Simulation summary

| Crystal | Symmetry | System | Theory | Remark | Result | expt. |
|---|---|---|---|---|---|---|
| L12 MnPt3 | Pm-3m | -1% biaxial strain in the (111) plane | OFR2 | - | DOS within ~0.2 eV of EF 0.754 states/eV per atom; mean carrier speed at the Fermi energy 4.334 10⁵ m/s; spin polarization near the Fermi level 22.46 %; max. atomic spin moment ms 3.843 μ_B; E_strained − E_unstrained 4.266 meV/atom; mean in-plane stress (negative in compression) -4.558 GPa | unstrained MnPt3 (Cu3Au type, Pm-3m): ordered moment 3.6 μB (for Mn, 77 K, neutron diffraction and magnetization) |
| hcp Fe | P63/mmc | -1.5% biaxial strain in the (11-20) plane | r²SCAN | - | volume per atom 10 Å3/atom | unstrained Fe (Im-3m): volume 11.73 Å³/atom (diffraction) |
| Cs2Se | Fm-3m | - | HSE06 | - | heat of formation -1.2 eV/atom | - |
| AlAg2LaMg | I-4m2 | - | HSE06 | - | heat of formation -0.3 eV/atom | - |
| Al5N2P3 | Imm2 | - | LDA | doubtful: it includes the strain energy of another functional's geometry | heat of formation -0.9 eV/atom | - |
| GaScN2 | P3m1 | -4.5% uniaxial strain along [1-100] | PBEsol on HSE06 bands + spin-orbit coupling | - | one-third of the trace of the electron mobility tensor at 300 K 857.9 cm²/Vs; μn (∥ stress, 300 K) 989.6 cm²/Vs; mean electron mobility transverse to the applied stress at 300 K 792.1 cm²/Vs; μh (300 K, directional average) 38.66 cm²/Vs; μp (∥ stress, 300 K) 83.22 cm²/Vs; 300 K mobility of holes averaged over directions perpendicular to the stress 16.38 cm²/Vs | - |
| La2Cu2GeAl | P-6m2 | - | HSE06 | doubtful: it includes the strain energy of another functional's geometry | heat of formation -0.5 eV/atom | - |
| W4S3Se5 | P3m1 | - | GFN1-xTB (tight binding) | doubtful: it relaxed to a cell whose proportions differ from the given one's by over 8% | volume per atom 18 Å3/atom | - |
| NaSr2NSe | P4/mmm | - | PBEsol | - | elastic modulus C44 25.67 GPa; VRH Poisson's ratio 0.207; polycrystalline longitudinal sound velocity 4.773 km s⁻¹; transverse sound velocity vt of the polycrystalline aggregate 2.901 km s⁻¹; elastic Debye temperature θD 332.7 K | - |
| Li5NBr2 | Immm | at 12 GPa | r²SCAN+D4 | - | lowest zone-centre optic mode frequency (negative when imaginary) 106.6 cm-1; ε∞ (isotropic average) 3.858; n_avg (long-wavelength limit, mean over directions) 1.964 | - |
| Mg5ZnTe6 | P-31m | +2% uniaxial strain along [0001], other dimensions held | r²SCAN | - | E_strained − E_unstrained 3.200 meV/atom; applied uniaxial stress (σ > 0 for tension) 1.948 GPa | - |
| GaKSe2 | C2/c | +2.4% biaxial strain in the (001) plane, other dimensions held | HSE06 | - | calculated lowest direct bandgap 3.399 eV | - |
| AuCuY10 | I4/mmm | - | HSE06 | - | volume per atom 30 Å3/atom | - |
| Pt2Na3KH4 | P-4m2 | - | WC | - | elastic modulus C33 29.30 GPa; elastic modulus C44 4.63 GPa; VRH Poisson's ratio 0.333; polycrystalline longitudinal sound velocity 2.720 km s⁻¹; transverse sound velocity vt of the polycrystalline aggregate 1.360 km s⁻¹; elastic Debye temperature θD 172.3 K | - |
| Ag2GeS2Se | Cmc21 | - | v2-sregTM | doubtful | reciprocal of the direction-averaged inverse hole effective mass 0.856 m0 | - |
| PbSi7 | R3 | - | GFN1-xTB (tight binding) | - | volume per atom 22 Å3/atom | - |
| SnMoGe2 | Pmc21 | - | AM05 | - | DOS within ~0.2 eV of EF 0.303 states/eV per atom | - |
| Al2MgO4 | Cmcm | +1.5% uniaxial strain along [100] | HISS | - | calculated lowest direct bandgap 8.409 eV | - |
| ZrHfGe2O8 | I-4m2 | -3% biaxial strain in the (100) plane | HSE06 | - | calculated VBM–CBM gap 6.7 eV | - |
| 2H-InAs | - | +1.6% uniaxial strain along [0001] | SCAN0 | - | calculated lowest direct bandgap 1.193 eV | InAs (wurtzite, P63mc): band gap 0.48 eV (nanostructure, 10 K, polarized photocurrent spectroscopy) |
| GaSc4N5 | C2/m | - | PBEsol | - | me* 0.29 m0 | - |
| Si7C | P-4m2 | +1% biaxial strain in the (001) plane | GFN1-xTB (tight binding) | - | volume per atom 19 Å3/atom | - |
| CaCsBN2 | I-4m2 | - | HSE06 | - | calculated VBM–CBM gap 1.6 eV | - |
| P4Se4Br3Cl | Cm | - | r²SCAN+rVV10 | - | calculated VBM–CBM gap 0.8 eV | - |
| InAuSb2 | Pmm2 | - | HSE12s+SOC | - | calculated VBM–CBM gap 0.0 eV | - |
| BiTlTe2 | R3m | - | LDA | - | volume per atom 34 Å3/atom | - |
| AlIr2Sr2Si | P4mm | -1.5% biaxial strain in the (001) plane | r²SCAN | - | a-axis lattice constant 4.192 Å; c-axis length 8.099 Å; mass density 7.173 g cm⁻³; mean nearest-neighbor separation 2.677 Å; d_min(Ir–first shell) 2.376 Å; longest Ir bond length in the first coordination shell 2.465 Å | - |
| Cd2HgSe3 | Cc | - | r²SCAN | - | highest Gamma-point phonon wavenumber of the calculated cell 187.4 cm-1 | - |
| Ga3BP4 | R3m | +2% uniaxial strain along [0001] | GW (G0W0@HSE06) | - | calculated lowest direct bandgap 1.902 eV | - |
| ScSrNaF6 | P312 | - | DD-r²SCANH | - | calculated VBM–CBM gap 13.0 eV | - |
| Sr2NCl | P63/mmc | on the lattice of Ca2NCl | r²SCAN | - | mean nearest-neighbor separation 2.587 Å; avg. NN distance at the Sr site (3 neighbors) 2.481 Å | - |
| SC16 GaAs | - | - | N12 | - | volume per atom 21 Å3/atom | GaAs (F-43m): volume 22.59 Å³/atom (diffraction) |